Computed values

When AuGaSTe in Cc, #9 is calculated with BLYP, the atomic volume is 31.0 Å3/atom. When Nb3Mo3CuAl in R3, #146 is calculated with r2SCAN+SOC, the atomic volume is 15.9 Å3/atom. We ran r2SCAN+rVV10 on Sn3S2I2 in C2/m, #12 and found that its atomic volume is 33.0 Å3/atom. We ran MACE-MPA-0 (machine-learned potential) on GaAl3P2Bi2 in R3m, #160 (-1.5% equibiaxial strain in (0001)) and found that its atomic volume is 25.9 Å3/atom. When ordered Ta0.5Nb0.5As2 in Cm, #8 is calculated with DFT (r2SCAN), the atomic volume is 18.1 Å3/atom. When BaPt5 in P6/mmm, #191 is calculated with OFR2, the atomic volume is 19.0 Å3/atom. We ran DFT-PBEsol on Y2ZnAl in Fm-3m, #225 and found that its atomic volume is 22.4 Å3/atom. We ran BLYP on Y2ZrN3 in P-3m1 and found that its atomic volume is 14.1 Å3/atom. When NaCuS in P63/mmc, #194 is calculated with PET-OMat-S+D3(BJ) (machine-learned potential), the atomic volume is 16.8 Å3/atom. We ran hybrid DFT (HSE06) on RbSnAs in R3m, #160 and found that its atomic volume is 34.0 Å3/atom. When Ba2OPo in P4/nmm, #129 is calculated with hybrid DFT (HSE06), the atomic volume is 33.2 Å3/atom. When BaCu3O4 in Cmmm, #65 (+1% equibiaxial strain in (010)) is calculated with BEEF-vdW, the atomic volume is 16.0 Å3/atom. When unstrained BaCu3O4 (Cmmm) is measured, the volume is 14.97 Å³/atom (diffraction). We ran revTPSS on Ca3N2 in P-3m1, #164 and found that its atomic volume is 17.6 Å3/atom. We ran PET-MAD-S 1.6 (machine-learned potential) on CaAs2O6 in C2/m and found that its atomic volume is 14.6 Å3/atom. When ZrIn2Ga in I4/mmm (at 1.5 GPa) is calculated with hybrid DFT (HSE06), the atomic volume is 20.3 Å3/atom. We ran SevenNet-0 (machine-learned potential) on Pb5S4Te in I-4m2 and found that its atomic volume is 38.1 Å3/atom. When Al7P2As3N2 in R3m, #160 is calculated with hybrid DFT (HSE06), the atomic volume is 18.3 Å3/atom. When AlNb2W3 in P4/mmm, #123 is calculated with PET-MAD-S 1.6 (machine-learned potential), the atomic volume is 16.4 Å3/atom. When Cs3WO3F3 in R3, #146 is calculated with DFT-PBEsol, the atomic volume is 21.2 Å3/atom. When VMnIn in I4mm, #107 is calculated with optB88-vdW, the atomic volume is 14.9 Å3/atom. When ordered Al0.5In0.5N in P-4m2, #115 is calculated with r2SCAN+D4, the atomic volume is 12.7 Å3/atom. When In2Ga2AlAs5 in I-4m2, #119 (-0.8% equibiaxial strain in (001)) is calculated with DFT-PBEsol, the atomic volume is 24.6 Å3/atom. We ran hybrid DFT (HSE06) on Ti3Ni2Ga in P4/mmm, #123 and found that its atomic volume is 14.2 Å3/atom. We ran LAK on BaTeSe2 in P4mm, #99 (-1% equibiaxial strain in (001)) and found that its atomic volume is 32.7 Å3/atom. When B19 WIr (-1.5% equibiaxial strain in (010)) is calculated with vdW-DF2, the atomic volume is 15.9 Å3/atom. Measurements on unstrained WIr (Pmma) find a volume of 14.78 Å³/atom (diffraction). When CaCo2SiPb in I4mm, #107 is calculated with HISS, the atomic volume is 17.6 Å3/atom. We ran DFT (r2SCAN) on In5N2PAs2 in R3m and found that its atomic volume is 22.4 Å3/atom. We ran PET-OMat-S+D3(BJ) (machine-learned potential) on Te4Sb3AsSe2 in Cm and found that its atomic volume is 28.8 Å3/atom. When Ba2LaFeO6 in Fm-3m, #225 is calculated with r2SCANh (remark: not the ground state), the atomic volume is 14.7 Å3/atom. When InGa5BAs7 in R3m, #160 is calculated with PET-OMAD-S (machine-learned potential), the atomic volume is 22.1 Å3/atom. When Ag2HgHfSTe3 in Cm, #8 is calculated with PET-OMAD-S (machine-learned potential), the atomic volume is 30.0 Å3/atom. We ran DFT (r2SCAN) on AuIrS2 in R-3m, #166 (uniaxially strained by +2% along [0001]) and found that its atomic volume is 19.4 Å3/atom.